With DFT (r2SCAN), we obtain for a neutral Si vacancy (4-fold site) in SrRuSi3 [I4mm] (25-atom cell) an electronic density of states near the Fermi level (within about 0.4 eV) of 0.490 states/eV per atom.

With DFT (r2SCAN), we obtain for a neutral Pd-on-Y antisite in LaYPd2 [P4/mmm] (32-atom cell, from the pure elements) (remark: doubtful) a defect formation enthalpy ΔHf of 0.80 eV.

With PBEsol+DMFT, we obtain for HfZrWTiTe8 [C2] a maximum PM-phase persistent d-shell moment of 0.125 Bohr magnetons, a max. instantaneous d moment of 1.566 Bohr magnetons and a quasiparticle mass renormalisation of 1.027.

With r²SCAN+rVV10, we obtain for CrSCl [Pmmn, #59] a cell length a of 3.433 angstrom, a b lattice parameter of 4.764 angstrom and a unit-cell parameter c of 7.310 angstrom.

With r²SCAN+rVV10, we obtain for Zr₂Co₂Al [Immm, #71] a V/N of 15.7 Å³ per atom.

With HISS, we obtain for Zr replacing Al in PdAl₂ [Fm3̄m, #225] (1 in every 16 substituted) an electronic density of states near the Fermi level (within about 0.4 eV) of 0.355 states/eV per atom.

Calculations on a (101̄0)-cut slab of MgPd₃Cu₂ (around 7 Å thick, {211} surface in the parent cubic setting) with hybrid DFT (HSE06) (remark: doubtful) yield an E_vac − EF of 4.54 eV.

Calculations on the (010) surface plane of Nb₅Te [Cmmm, #65] (20.6 Å thick layer) with optB86b-vdW (remark: doubtful: it includes the strain energy of another functional's geometry) yield a specific surface energy of 3.02 J/m^2.

With PBEsol+DMFT, we obtain for Cu substituting for Mg in MgV2O4 [I41/amd] (1 in 4) (remark: not the ground state) a maximum PM-phase persistent d-shell moment of 1.792 Bohr magnetons and a max. instantaneous d moment of 2.073 Bohr magnetons.

With AM05, we obtain for Mg₂Pb₃S₅ [C2/m, #12] a calculated maximum bandgap in the neighbourhood of the Fermi energy of 0.297 eV and a calculated HOMO-LUMO gap of 0.297 eV.

Calculations on Al substituting for In (4-fold site) in In5S8 [I-4m2] (1 in 10) with hybrid DFT (HSE06) yield a ΔE_sub of -0.92 eV.

With DFT-PBEsol, we obtain for a neutral vacant Mn site in Hf₅MnSb₂ [C2/c, #15] (supercell size: 32 atoms) an average outward movement of the atoms coordinating the defect site of -0.025 angstrom and a maximum host-atom displacement of 0.091 angstrom.

With PET-MAD-S 1.6 (machine-learned potential), we obtain for a neutral Y-on-In antisite in BaYIn₂ [P4/mmm, #123] (supercell size: 32 atoms, reference: pure elements) a defect formation enthalpy ΔHf of 1.57 eV.

Calculations on Ba₂Au₂SnAs [P6̄m2, #187] with DFT-PBEsol (remark: doubtful) yield an electronic density of states near the Fermi level (within about 0.4 eV) of 0.462 states/eV per atom.

Calculations on an ultrathin sheet of NiTa₂S₆ [C2/m, #12] (2 ML) with HSE12s (remark: doubtful) yield a calculated direct band gap of 0.837 eV.

With hybrid DFT (HSE06), we obtain for a neutral vacant Te site (site 1 of 3) in HgAl₂SeTe₃ [P1, #1] (supercell size: 35 atoms) an average outward movement of the atoms coordinating the defect site of -0.388 angstrom and a maximum host-atom displacement of 1.664 angstrom.

Calculations on a neutral vacant Cu site (next to 4 Cu and 6 Sn) in AuCu₅Sn₄ [P1, #1] (supercell size: 30 atoms) with r²SCAN+D3(BJ)-ATM yield an electronic density of states near the Fermi level (within about 0.4 eV) of 0.311 states/eV per atom.

With DFT (r2SCAN), we obtain for Sr replacing La (next to 3 As and 3 Se) in La₈As₄PSe₃ [R3̄m, #166] (1 in every 16 substituted) a ΔE_sub of 0.29 eV.

With r²SCAN+D3(BJ), we obtain for V₃Mo₃Si₂ [R32, #155] an electronic density of states near the Fermi level (within about 0.2 eV) of 0.385 states/eV per atom.

With DFT-PBEsol, we obtain for YNiZn₃ [P2₁/m, #11] (remark: without LO-TO splitting) an ω_max(Γ) of 258 cm^-1.

With MACE-MPA-0 (machine-learned potential), we obtain for Cl replacing S (next to 3 Cu and 1 Ge) in Cu₂GeS₃ [Imm2, #44] (1 in every 15 substituted) a ΔE_sub of 0.19 eV.

Calculations on the (112̄0) surface plane of Nb₄InC₂P [P6̄m2, #187] (8.0 Å thick layer) with TM (remark: doubtful: it includes the strain energy of another functional's geometry) yield a specific surface energy of 2.75 J/m^2.

With DFT (r2SCAN), we obtain for a neutral Pt-on-Hf antisite in a sheet of HfPtSe₂Te₂ (supercell size: 36 atoms) a thickness t measured between outermost atomic centres of 3.377 angstrom, an average outward movement of the atoms coordinating the defect site of -0.095 angstrom and a maximum host-atom displacement of 0.368 angstrom.

Calculations on KLaCdF₆ [P6̄, #174] with HSE06+BSE (remark: doubtful) yield a binding energy E_bind of the lowest momentum-direct exciton of 1.520 eV, a first bright exciton energy EX of 5.894 eV and a BSE refractive index at 589 nm of 1.580.

With DFT (r2SCAN), we obtain for the (11-20) surface of CoCuAl3 [R3m] (4.1 Å film) a total magnetic moment per atom of 0.36 μB per atom.

Calculations on a neutral Sc-on-Ga antisite in Sc₆Ga₂O [Fm3̄m, #225] (supercell size: 36 atoms, reference: pure elements) with DFT (r2SCAN) yield a defect formation enthalpy ΔHf of 2.25 eV.

With DFT (r2SCAN), we obtain for NbS2 [P-6m2] an electronic density of states near the Fermi level (within about 0.4 eV) of 0.702 states/eV per atom.

Calculations on Ru2CoNi2Al3 [R3m] with BLYP yield an electronic density of states near the Fermi level (within about 0.2 eV) of 0.770 states/eV per atom, a spin polarization ratio near the Fermi energy of -54.07 % and a largest local magnetic moment (spin contribution) of 1.681 Bohr magnetons.

With SevenNet-0+D3(BJ) (machine-learned potential), we obtain for the (100) surface plane of GeO₂ [C2/m, #12] (13.7 Å thick layer) a specific surface energy of 0.90 J/m^2.

When P (orthorhombic black phosphorus, Cmce) is measured, the band gap is 0.28 eV (powder, diffuse reflectance infrared spectroscopy). With GW (G0W0@r²SCAN), we obtain for P [Amm2, #38] a calculated maximum bandgap in the neighbourhood of the Fermi energy of 1.544 eV and a calculated HOMO-LUMO gap of 1.544 eV.

Calculations on the (001) surface plane of Zr₆Ru₅Pd [Immm, #71] (13.8 Å thick layer) with vdW-DF3-opt2 yield a calculated bandgap of 0.00 eV.

Calculations on the (112̄0) surface plane of Ag₂PdSn [P6̄m2, #187] (9.0 Å thick layer) with r²SCAN+SOC yield an E_vac − EF of 4.30 eV.